Computed values

Calculations on the (101) surface plane of Rh2NbAl in P4/mmm, No. 123 with r2SCAN yield a work function φ of 4.28 eV.
Calculations on Pt3Ag3C4 in P-3 (no spin) with r2SCAN yield a calculated band gap of 0.00 eV.
Calculations on Zn3MnVN4 in C2, No. 5 with r2SCAN yield an enthalpy of formation of -0.47 eV per atom.
With r2SCAN+U, we obtain for ZnMo2O4 in Fd-3m a net magnetic moment μ of 0.00 μ_B/atom.
Calculations on Co2ZrSe3 in R-3m with r2SCAN+rVV10 yield a calculated band gap of 0.00 eV.
Calculations on LaRhWO6 in P2_1/c, No. 14 (no spin) with r2SCAN yield an enthalpy of formation of -2.41 eV per atom.
Experimentally, FeF3 (R-3c) has a volume of 12.98 Å³/atom (diffraction). Calculations on ferric fluoride in C2, No. 5 with r2SCAN+U yield a volume of 13.3 Å³/atom.
With r2SCAN+U, we obtain for Cs2Cu3TiF12 in R-3m, No. 166 a net magnetic moment μ of 0.00 μ_B/atom.
With r2SCAN+U, we obtain for Zn2FeScO5 in P6_3mc, No. 186 a theoretical density of 4.97 g/cc.
With r2SCAN, we obtain for Sr3Au2O4 in C2/m, No. 12 a calculated E_g (direct) of 1.62 eV.
Calculations on CuGe2O5 in P2/m, No. 10 with r2SCAN yield a calculated E_g (direct) of 0.46 eV.
Calculations on Ag5AlS4 in P-421m with r2SCAN+rVV10 yield an enthalpy of formation of -0.41 eV per atom.
With r2SCAN, we obtain for SrSnO in P-1, No. 2 a calculated band gap of 0.00 eV.
With r2SCAN+rVV10, we obtain for Y2Zn2Se5 in P4_2/nmc, No. 137 an enthalpy of formation of -1.56 eV per atom.
With r2SCAN, we obtain for La5Cu4AgAl15 in I4mm, No. 107 (no spin) a theoretical density of 4.88 g/cc, a crystal binding energy relative to isolated atoms of 4.18 eV per atom and a DOS at E_F of 0.268 per eV per atom.
Calculations on Mg3(PO4)2·8H2O in C2/c with HSE06 yield a calculated E_g (direct) of 6.98 eV.
With the learned potential PET-MAD, at its own relaxed structure and not DFT's, we obtain for AlHfBO5 in P-1, No. 2 a volume after relaxation with a machine learning potential of 9.81 Å³/atom, a MLIP formation energy (MLIP-relaxed structures) of -3.169 eV per atom and an energy relative to competing phases from a machine-learning potential at its own optimized geometries of 116 meV per atom.
Calculations on Sc4BN5 in P2_1, No. 4 with r2SCAN yield a volume of 10.7 Å³/atom.
Calculations on CsSrFe3O6 in P2_1, No. 4 with r2SCAN+U yield a theoretical density of 3.99 g/cc and an energy relative to the most stable decomposition products of 36 meV per atom.
Calculations on Au2RuO6 in C2/m, No. 12 with r2SCAN yield an enthalpy of formation of -0.38 eV per atom.
Calculations on LiY in P6_3/mmc, No. 194 with r2SCAN yield a net magnetic moment μ of 0.00 μ_B/atom.
Calculations on Ni3HfO5 in Cm, No. 8 with r2SCAN+U yield a calculated band gap of 3.53 eV.
Calculations on strontium diiodide in Fm-3m, No. 225 with r2SCAN yield a shear modulus of 7 GPa and a Young's modulus of 20 GPa.
With r2SCAN, we obtain for AgSnF6 in P-1, No. 2 a net magnetic moment μ of 0.00 μ_B/atom.